{"formula": "Na₃Sn₂ClF₆", "sg": "No. 167", "xc": "rVV10", "calculated VBM–CBM gap [eV]": 3.1, "experimental value": "band gap 3.88 eV (UV-vis-NIR diffuse reflectance)"}
{"formula": "CeMoO₄Cl", "sg": "No. 7", "xc": "RPBE", "spin contribution to the Ce magnetic moment [Bohr magnetons]": 0.91, "spin contribution to the Mo magnetic moment [Bohr magnetons]": 0.02}
{"formula": "Na3VB6O13", "sg": "P212121", "xc": "LAK", "mean atomic volume [Å^3/atom]": 10, "experimental value": "volume 10.77 Å³/atom (273 K, diffraction)"}
{"formula": "cubic Rb₂S", "xc": "revPBE+D3", "calculated E_g (direct) [eV]": 2.63}
{"formula": "thortveitite-type Mn₂P₂O₇", "xc": "PBE+U", "remark": "in its own antiferromagnetic order", "magnetic moment per atom [Bohr magnetons per atom]": 0.0}
{"formula": "matlockite-type PbBrF", "xc": "HSEsol", "modulus of elasticity in shear (isotropic) [GPa]": 19.6, "isotropic Young's modulus [GPa]": 51.4, "isotropic Poisson ratio ν": 0.312, "C11 [GPa]": 83.2, "C12 [GPa]": 43.5, "C13 [GPa]": 37.1}
{"formula": "AlAs", "xc": "LDA", "highest vibrational frequency at Γ including longitudinal-transverse optical splitting [1/cm]": 395, "LO phonon frequency at Γ [1/cm]": 395, "experimental value": "zone-centre LO phonon 402 cm⁻¹ (zincblende)"}
{"formula": "B20 MnSi", "xc": "PBEsol", "formation energy per atom [eV/atom]": -0.5, "experimental value": "formation enthalpy -58.8 kJ/mol (298 K)"}
{"formula": "β′-CuZn", "xc": "LDA", "formation energy per atom [eV/atom]": -0.1, "experimental value": "formation enthalpy -23.9 kJ/mol"}
{"formula": "D024 TiPd₃", "xc": "r2SCAN0", "formation energy per atom [eV/atom]": -0.8, "experimental value": "formation enthalpy -260 kJ/mol"}
{"formula": "zabuyelite (Li2CO3)", "sg": "C2/c", "xc": "SCAN", "mean atomic volume [Å^3/atom]": 10, "experimental value": "volume 9.74 Å³/atom (diffraction)"}
{"formula": "hexagonal perovskite Ba₅Nb₄O₁₅", "case": "structure relaxed at the r²SCAN level", "xc": "r2SCAN with independent particles and HSE06's gap, where absorption reaches 1 per μm", "calculated optical (excitonic) gap [eV]": 4.56, "experimental value": "band gap 3.59 eV (powder, UV-vis diffuse reflectance)"}